DFT results

Task: estimate the r2SCAN+rVV10 result for ordered ZnTe0.25Se0.75 (No. 160).
Answer: hydrogenic donor ionization energy E_D 18.5 meV, donor Bohr radius 39.9 Å and static permittivity ε_s in the screened Coulomb potential of a point charge 9.8

Q: What does r²SCAN give for clinopyroxene CaZnGe2O6?
A: The elongation ratio of the Wulff shape is 1.21, the particle flatness (Wulff model) is 1.26, the Wulff area fraction of the main facet family is 51 %, the average surface energy γ_avg of the Wulff particle is 0.886 J/m2, the formation energy E_f of 5 nm NPs is -2.061 eV/atom and the sphericity of the Wulff shape is 0.88.

Task: estimate the r²SCAN result for Na2Al2O(BO3)2 (No. 163).
Answer: atomic volume 12 Å³/atom
Experiment gives it a volume of 11.78 Å³/atom (diffraction).

Q: What does r²SCAN give for intermetallic CoRu (No. 51)?
A: The calculated VBM–CBM gap is 0.0 eV.

Q: What does HSE06 with spin-orbit coupling give for the thallium copper hafnium sulfide TlCuHfS3 (No. 63)?
A: The minimum direct gap minus fundamental gap from HSE06 with spin-orbit coupling is 0.02 eV and the decrease in the HSE06 bandgap on including SOC is 0.01 eV.

Task: estimate the r2SCAN+U result for the (0 1 0) face of lutetium yttrium molybdenum oxide LuY15Mo16O48 (No. 8) (remark: may be polar).
Answer: surface energy per unit area 1.9 J/m2

Task: estimate the r²SCAN result for ScAl3 (P63/mmc).
Answer: ΔH_f -0.4 eV/atom
Experiment gives ScAl3 (L12 ordered cubic, Pm-3m) a formation enthalpy of -174 kJ/mol (300 K).

Task: estimate the r2SCAN+rVV10 result for the sodium iron chromium oxide Na3Fe4CrO9 (No. 15).
Answer: density 3.91 g/cc and energy of cohesion 4.98 eV/atom

Task: estimate the RPA, on RPBE's structures result for the (0 1 0) face of niobium oxide Nb4O5 (No. 65) (sites: 1).
Answer: E_ads^RPA(CO) -0.55 eV

Q: What does r2SCAN, against HSE06's band edges give for interstitial Cl in Ca2Ta2O7 (Fd-3m)?
A: The donor transition level below the conduction band minimum is 2.09 eV, the acceptor transition level relative to the valence band maximum is 2.15 eV and the deepest defect level measured from the nearest band edge is 1.67 eV.

Q: What does GGA-PBEsol give for Ti5Si2Sb (No. 140)?
A: The magnetization M is 0.0 Bohr magnetons per atom.

Q: What does r²SCAN give for CuAlSeS (No. 24)?
A: The magnetization M is 0.0 Bohr magnetons per atom.